formula	symmetry	system	expt.	method	result
orthorhombic NbVO4	Cmmm	+2.25% axial strain in the [001] direction	-	r2SCAN	maximum first-shell bond length around niobium 2.014 Å; average lateral strain -0.054 %
Ni3Cd2Si3P6	I-43m	-	-	PBE	computed lowest unoccupied minus highest occupied band energy on the Brillouin-zone sampling grid (can exceed the band gap, 0 if smaller than 0.1 eV) 0.00 eV
monoclinic Sc4SiO8	C2/m	pressure: 1.5 GPa	-	mBJ	orientationally averaged effective hole mass (harmonic average) 2.598 mₑ
orthorhombic SrLuCuS3	Cmcm	+1.5% (001) biaxial strain	unstrained SrLuCuS3 (Cmcm): volume 21.15 Å³/atom (298 K, diffraction)	PET-OMAD-S (machine-learned potential)	V/N 21 A^3/atom